Computed values

Task: estimate the MS1 result for the neutral germanium vacancy in La$_{2}$Ni$_{2}$GeSi (space group No. 187) (24-atom supercell).
Answer: electronic DOS in a window of about ±0.4 eV centered on the Fermi energy 0.870 states/eV per atom

Task: estimate the BLYP result for V5GaB2 (space group I4/mcm).
Answer: electronic DOS in a window of about ±0.4 eV centered on the Fermi energy 0.644 states/eV per atom

Task: estimate the r2SCAN+rVV10 result for the neutral gallium vacancy (next to 2 As and 2 Sb) in Ga$_{6}$PAs$_{2}$Sb$_{3}$ (space group No. 8) (36-atom supercell, elemental reference states) (remark: doubtful: it includes the strain energy of another functional's geometry).
Answer: E$_{f}$ 2.60 eV

Q: What does HISS+SOC give for a (001)-oriented BaCuBSe$_{3}$ surface (space group No. 12) (14.1 Å slab)?
A: The computed min. direct gap is 2.176 eV.

Q: What does HSE12s give for a (100)-oriented Cs$_{2}$PtH$_{4}$ surface (space group No. 136) (9.1 Å slab)?
A: The ionization energy is 4.98 eV.

Task: estimate the HSE06 result for CuBiW$_{2}$O$_{8}$ (space group No. 1).
Answer: computed largest spacing between adjacent energy levels near the Fermi level 2.285 eV and computed E$_{gap}$ (HOMO-LUMO) 2.285 eV
In experiments on CuBiW2O8 (P1), the band gap is 1.97 eV (powder, band-edge photoluminescence).

Q: What does PBEsol give for substitutional boron on the silicon site (site 1 of 2) in CuInSi$_{2}$O$_{6}$ (space group No. 146) (on 1 of 8 sublattice sites)?
A: The net μ$_{spin}$ per cell is 1 μ_B and the largest on-site spin moment is 0.352 μ_B.

Task: estimate the rVV10 result for substitutional iron on the tungsten site (site 1 of 2) in W$_{2}$MoVTe$_{8}$ (space group No. 25) (on 1 of 4 sublattice sites).
Answer: electronic DOS in a window of about ±0.4 eV centered on the Fermi energy 0.300 states/eV per atom, net μ$_{spin}$ per cell 0.010 μ_B and largest on-site spin moment 0.903 μ_B

Task: estimate the HSE06 result for V$_{9}$W (space group No. 11) (remark: doubtful: it includes the strain energy of another functional's geometry).
Answer: E$_{f}$ -0.02 eV per atom

Task: estimate the mBEEF result for a (010)-oriented Sr$_{2}$Ag$_{2}$In surface (space group No. 15) (12.2 Å slab).
Answer: electronic DOS in a window of about ±0.2 eV centered on the Fermi energy 0.697 states/eV per atom

Task: estimate the HSE06 result for substitutional iridium on the nickel site in L12 trinickel silicide (on 1 of 24 sublattice sites).
Answer: electronic DOS in a window of about ±0.4 eV centered on the Fermi energy 0.435 states/eV per atom

Q: What does r2SCAN give for the (100) surface of MoAl (space group P4/nmm) (4.8 Å film)?
A: The electron work function is 4.06 eV.

Q: What does r2SCAN give for MoWGa4Sb2O16 (space group Immm)?
A: The E$_{f}$ is -1.97 eV per atom.

Q: What does r2SCAN give for substitutional rhodium on the cobalt site in ScMnCo$_{2}$C (space group No. 10) (on 1 of 12 sublattice sites)?
A: The electronic DOS in a window of about ±0.4 eV centered on the Fermi energy is 0.654 states/eV per atom and the DOS spin polarization near E$_{F}$ is -3.96 %.

Q: What does r2SCAN+D3(BJ)-ATM give for Cd3Zn2Te3Se2 (space group Cm)?
A: The E$_{f}$ is -0.61 eV per atom.

Q: What does r2SCAN+D3(BJ)-ATM give for Ag$_{3}$NO$_{3}$Se (space group No. 161)?
A: The computed largest spacing between adjacent energy levels near the Fermi level is 0.937 eV and the computed E$_{gap}$ (HOMO-LUMO) is 0.937 eV.

Q: What does PBEsol give for a (110)-oriented VPt surface (space group No. 123) (5.7 Å slab)?
A: The surface energy is 2.94 J m⁻².

Task: estimate the optB88-vdW result for 6R-tantalum(IV) sulfide (space group No. 160).
Answer: electronic DOS in a window of about ±0.4 eV centered on the Fermi energy 0.536 states/eV per atom

Q: What does HSE06 give for FeSi2 (space group P4/mmm)?
A: The computed bandgap energy is 0.00 eV.
When FeSi2 (beta (orthorhombic), Cmce) is measured, the band gap is 0.81 eV (single crystal, 4 K, optical transmission).

Q: What does LDA give for a (100)-oriented KCuFCl$_{2}$ surface (space group No. 140) (7.0 Å slab)?
A: The electron work function is 6.83 eV.

Q: What does r2SCAN+rVV10 give for a (010)-oriented Tl$_{2}$HgSe$_{2}$ surface (space group No. 55) (11.4 Å slab)?
A: The surface energy is 0.39 J m⁻².

Q: What does PBEsol give for a neutral Si-on-Ge antisite (site 2 of 2) in Ge2Si3C3 (space group Pm) (32-atom cell)?
A: The electronic DOS in a window of about ±0.4 eV centered on the Fermi energy is 0.156 states/eV per atom.

Task: estimate the TPSS result for a (110)-oriented SnGe$_{2}$Se$_{2}$Te surface (space group No. 36) (17.1 Å slab) (remark: doubtful: it includes the strain energy of another functional's geometry).
Answer: surface energy 0.06 J m⁻²

Q: What does PET-MAD-S 1.6 (machine-learned potential) give for TiTa6W (space group Pm-3)?
A: The average volume per atom is 17.8 A^3/atom.